orthorhombic NaH2PO4 [Fdd2, #43] by the Bethe-Salpeter equation (on r²SCAN's bands) → BSE-calculated electron–hole binding energy of the lowest-lying spin-singlet exciton 1.271 eV, E(first bright exciton) − E(S_1) 0.000 meV, total oscillator strength of the lowest bright exciton 0.32 per nm³, lowest bright exciton oscillator strength for optimally polarised light 1.0 per nm³, exciton singlet–triplet splitting 239.5 meV
trigonal KScSiO4 [P31c, #159] by DFT (r2SCAN) → net magnetic moment μ 0.00 μB/atom
triclinic Rb4Pb3P4S15 [P1, #1] by DFT (r2SCAN) → net magnetic moment μ 0.00 μB/atom
monoclinic KTlPb2S3 [Pm, #6] by DFT (r2SCAN) → calculated min. direct gap 0.94 eV
hexagonal VRh3 [P63/mmc, #194] by DFT (r2SCAN) → shear modulus of elasticity 139.1 GPa, tensile modulus 358 GPa
orthorhombic TiNb2O3 [Imma, #74] by r²SCAN+U → mass per unit volume 6.46 g/cm³, total DOS at the Fermi energy 0.157 per eV per atom
monoclinic Zn2P2S6 [C2/m, #12] by hybrid DFT (HSE06) → calculated bandgap energy 3.19 eV [measured: band gap 3.5 eV]
Sr4Ti3O10 [I4/mmm] by DFT (r2SCAN) → net magnetic moment μ 0.00 μB/atom
triclinic Rb3As7 [P1, #1] by r²SCAN+rVV10 → calculated min. direct gap 1.74 eV
HfZr3Ir4Sb4 [P-43m] by hybrid DFT (HSE06) → calculated bandgap energy 2.03 eV
orthorhombic CoCrO3 [Pnma, #62] by r²SCAN+U → net magnetic moment μ 0.20 μB/atom
orthorhombic KCuThS3 [Cmcm, #63] by DFT (r2SCAN) → mass per unit volume 4.75 g/cm³, formation energy ΔE_cp relative to the most competing phases -30 meV/atom, cohesive energy (E_coh) 4.95 eV atom⁻¹
orthorhombic Nb5Pt6Sn6 [C222, #21] by DFT-PBE → cell volume per atom 21.9 Å3/atom
orthorhombic MnAu2 [Pnma, #62] by DFT (r2SCAN) → total DOS at the Fermi energy 0.358 per eV per atom
tetragonal Ag2ZnGeTe4 [I-42m, #121] by r²SCAN+rVV10 → net magnetic moment μ 0.00 μB/atom
tetragonal Ti2Ni [I4/mcm, #140] by DFT-PBE → mass per unit volume 5.72 g/cm³, formation energy ΔE_cp relative to the most competing phases 31 meV/atom, cohesive energy (E_coh) 5.38 eV atom⁻¹, total DOS at the Fermi energy 1.51 per eV per atom